Computed values

formula	space group	case	theory	remark	result	lab value
CsCl5	No. 139	-	r2SCAN+rVV10	-	E_form -0.95 eV atom⁻¹	-
Sr2TaO3N	No. 107	-	r2SCANh	-	average volume per atom 14.7 Å³ per atom	-
Ba4Mo13O14N7	No. 123	no spin	r²SCAN	-	bulk modulus 237 GPa	-
ThUPdPt5	No. 123	-	r2SCAN+rVV10	the magnetic order is undecided	magnetic moment 0.00 Bohr magnetons per atom	-
ZrNiGe	No. 186	-	r²SCAN	-	bulk modulus 150 GPa	-
NaInTe2	No. 72	-	r2SCAN+rVV10	-	shear modulus G 8.8 GPa; elastic modulus 23.4 GPa	-
Na2HgO2	I4/mmm	-	r2SCANh	-	theoretical smallest direct gap 2.89 eV; crystallographic density Dx 6.10 g cm⁻³; decomposition energy (negative if stable) -142 meV per atom	-
Rb2LiNdH5	No. 129	-	PBE	-	average volume per atom 17.6 Å³ per atom	-
LaDyMg2	No. 123	-	r²SCAN	-	average volume per atom 29.2 Å³ per atom	-
LiCuCl4	No. 2	-	r2SCAN+rVV10	-	average volume per atom 20.3 Å³ per atom	-
KNi4Al2As2	No. 123	-	r²SCAN	-	crystallographic density Dx 5.41 g cm⁻³; decomposition energy (negative if stable) 46 meV per atom; E_coh per atom 4.11 eV atom⁻¹; Fermi-level density of states 0.55 per eV per atom	-
La4Eu3Rh4Te5	No. 166	-	PBE	-	average volume per atom 29.9 Å³ per atom	-
anti-CdI2-type dititanium monoxide	No. 164	-	r²SCAN	-	E_form -1.98 eV atom⁻¹	-
Sc3GaO6	No. 33	-	HSE06	-	theoretical smallest direct gap 5.89 eV; crystallographic density Dx 4.22 g cm⁻³	-
BaHfSe3	No. 62	-	r2SCAN+rVV10	-	crystallographic density Dx 6.79 g cm⁻³; decomposition energy (negative if stable) -50 meV per atom; E_coh per atom 5.35 eV atom⁻¹	-
Mn2FeBr3Cl3	No. 31	-	r2SCAN+U	-	E_form -1.27 eV atom⁻¹	-
SrCeN2	No. 160	-	r²SCAN	-	average volume per atom 17.4 Å³ per atom	SrCeN2 (R-3m): volume = 17.00 Å³/atom (diffraction)
PdAlO2	No. 166	-	r²SCAN	-	average volume per atom 10.4 Å³ per atom	-
RbTl2AlF6	No. 71	-	r²SCAN	-	crystallographic density Dx 5.86 g cm⁻³; E_coh per atom 4.33 eV atom⁻¹	-
ThNI	P-3m1	-	r2SCAN+rVV10	-	magnetic moment 0.00 Bohr magnetons per atom	-
Y4Zr3O12	No. 2	-	r²SCAN	-	crystallographic density Dx 5.41 g cm⁻³; E_coh per atom 7.40 eV atom⁻¹	-
chalcopyrite silver gallium ditelluride	-	-	HSE06 with spin-orbit coupling	-	HSE06 direct–fundamental gap difference including SOC 0.00 eV; HSE06 band gap reduction due to spin-orbit coupling 0.23 eV	-
sodium aluminum hydroxycarbonate	No. 74	-	HSE06	-	average volume per atom 9.8 Å³ per atom	volume = 9.84 Å³/atom (diffraction)
cadmium pyrosulfate	No. 2	-	r²SCAN	-	theoretical smallest direct gap 5.28 eV	-
Rb4LiCuO4	No. 12	-	HSE06	-	theoretical smallest direct gap 2.85 eV	-
Mn4NI5	No. 82	-	r2SCAN+U+rVV10	-	average volume per atom 32.2 Å³ per atom	-
Al3BC	No. 194	-	r²SCAN	-	crystallographic density Dx 2.85 g cm⁻³; decomposition energy (negative if stable) -68 meV per atom; E_coh per atom 5.11 eV atom⁻¹	-
LaNI	No. 12	-	r2SCAN+rVV10	-	crystallographic density Dx 5.83 g cm⁻³; decomposition energy (negative if stable) -15 meV per atom; E_coh per atom 5.07 eV atom⁻¹	-
CuAuI4	P2/c	-	PBE	-	average volume per atom 40.0 Å³ per atom	-
TaPd6In	No. 123	-	r²SCAN	-	magnetic moment 0.00 Bohr magnetons per atom	-
LiZnSbO4	No. 74	-	r2SCAN+rVV10	-	average volume per atom 10.8 Å³ per atom	-
Li10Ca2O7	No. 164	-	PBEsol, quasi-harmonic to first order	-	mean linear thermal expansivity at 300 K calculated with the PBEsol functional 20.3 ×10⁻⁶ K⁻¹; average Grüneisen parameter at 300 K (PBEsol) 1.57	-